rock-salt gallium mononitride, substitutional Ag on the Ga site (Ag$_{\mathrm{Ga}}$), 1 in 16
functional: GAM
remark: doubtful: the moment doesn't fit the electron count, so bands are partly filled on this k-mesh
calculated energy of the lowest unoccupied state relative to the highest occupied state: 0.000 eV

InAl$_4$P$_2$As$_3$ (I$\bar{4}$m2), substitutional Ti on the In site (Ti$_{\mathrm{In}}$), 1 in 5
functional: DFT (r2SCAN)
lattice parameter along the a axis: 3.989 Å
unit cell dimension c: 28.63 Å
average of the 4 shortest interatomic distances from the doping site: 2.506 Å
per-atom volume change ΔV/V$_0$: -0.540 %

Co$_3$Zn(10$\bar{1}$0) (R$\bar{3}$m), 5.8 Å film
functional: hybrid DFT (HSE06)
density of electronic states g(E) within roughly 0.2 eV on either side of the Fermi level: 0.246 states/eV per atom
spin polarization near the Fermi level: 14.35 %
maximum site-projected spin moment: 2.240 μB

Cu2CdSiS2Te2 (C2), Cl substituting for Te, 1 in 8
functional: DFT (LDA)
calculated widest band gap in the vicinity of the Fermi level: 0.416 eV
calculated energy of the lowest unoccupied state relative to the highest occupied state: 0.000 eV

CrPd$_4$(110) (I4/m), 4.3 Å film
functional: HISS
remark: not the ground state
net spin moment: 0.83 Bohr magnetons per atom

Sr$_2$Li$_3$AgAl$_2$Se$_8$ (P2)
functional: DFT (PBEsol)
mean separation ⟨d⟩ between silver and its 5 closest neighbors: 2.804 Å
mean separation ⟨d⟩ between lithium and its 5 closest neighbors: 2.840 Å

MgHf$_2$Ni$_9$ (C2/m)
functional: DFT (PBEsol)
density of electronic states g(E) within roughly 0.4 eV on either side of the Fermi level: 1.054 states/eV per atom
spin polarization near the Fermi level: -5.88 %
maximum site-projected spin moment: 0.108 μB

SrMg$_2$PtGa(100) (I4mm), 8.7 Å film
functional: DFT (PBEsol)
work function Φ: 3.43 eV

MgCo$_2$B$_2$(100) (I4/mmm), 5.1 Å film
functional: DFT (PBEsol)
density of electronic states g(E) within roughly 0.2 eV on either side of the Fermi level: 0.503 states/eV per atom

TiMoC (R3m), (11-20) surface, 6.0 Å film
functional: PET-OMat-S (machine-learned potential)
surface energy γ: 3.02 J m⁻²

Sc$_2$Pt$_5$Zn(100) (Pbam), 8.3 Å film
functional: DFT (PBEsol)
density of electronic states g(E) within roughly 0.2 eV on either side of the Fermi level: 0.388 states/eV per atom

4Hb-tantalum disulphide, isolated sheet, 1 layer
functional: rVV10
work function Φ: 5.18 eV
measured: TaS2 (P-3m1): work function = 5.2 eV

Au6In2Sn (C2/m)
functional: DFT (LDA)
density of electronic states g(E) within roughly 0.2 eV on either side of the Fermi level: 0.311 states/eV per atom

Ba2LaNbO6 (C2/m), Zn substituting for Nb, 1 in 4
functional: r2SCAN+rVV10
remark: doubtful
total magnetic moment per cell: 0.331 μB
maximum site-projected spin moment: 0.052 μB

TaWGeSi$_3$ (P4mm), neutral antisite W on the Ta sublattice (W$_{\mathrm{Ta}}$), 24-atom cell
functional: TM
density of electronic states g(E) within roughly 0.4 eV on either side of the Fermi level: 0.236 states/eV per atom

hcp Ru (P63/mmc), (10-11) surface, 10.2 Å film
functional: HSEsol
work function Φ: 5.10 eV
measured: Ru (hexagonal close packed, P63/mmc): work function = 4.71 eV